[r²SCAN] hexagonal Sr₂AuZnSn₂ (P6̄m2, no. 187): tin 5p occupation number per atom = 3.9, centroid of the occupied Sn 5p PDOS (EF = 0) = -1.66 eV
[r²SCAN] monoclinic Sr₃Pd₂Zn₄ (C2/m, no. 12): C46 = -3.2 GPa
[r2SCAN+rVV10] monoclinic Y₄BiSbSe₂ (P2/m, no. 10): total DOS at the Fermi energy calculated with SOC = 0.39 per eV per atom
[r²SCAN] monoclinic Ba₃Au₃Sn₈ (C2/m, no. 12): closest Au–Sn contact distance = 2.71 angstrom, Sn–Sn nearest-neighbor distance = 2.92 angstrom, closest Ba–Sn contact distance = 3.50 angstrom
[r2SCAN shifted to the HSE06 gap] orthorhombic barium zincate (Cmcm, no. 63): optical absorption edge at 1 μm⁻¹ (direct transitions only) = 3.95 eV, calculated E_onset − Eg = 0.08 eV, optical absorption edge at 10 μm⁻¹ (direct transitions only) = 4.92 eV, optical absorption coefficient for vertical transitions at a wavelength of 589 nm = 0.00 per μm, photovoltaic efficiency limit of a 0.5 μm film from direct optical transitions = 0.1 %
[r2SCAN+rVV10] Bi2Se3 (P21/m): modulus of rigidity (G) = 13.7 GPa, Young modulus = 35.8 GPa, ν = 0.31, ρ_calc = 7.06 g/cm3, bulk modulus (K) = 30.3 GPa, A^U = 1.5; vs observed: Bi2Se3 (rhombohedral tetradymite, R-3m): bulk modulus 53 GPa (300 K, high-pressure powder XRD); Bi2Se3 (rhombohedral, R-3m): Young's modulus 58.6 GPa (298 K, 360 nm polycrystalline (001)-oriented film on sapphire, nanoindentation); Bi2Se3 (tetradymite, R-3m): density 7.51 g/cm³
[r2SCAN+U] triclinic Fe₅V₁₄O₃₂ (P1, no. 1): closest V–O contact distance = 1.64 angstrom, closest Fe–O contact distance = 1.82 angstrom
[r²SCAN] rhombohedral Hf₂BTe (R3̄m, no. 166): (ρλ)_max (worst transport axis) = 119 ×10⁻¹⁶ Ω m²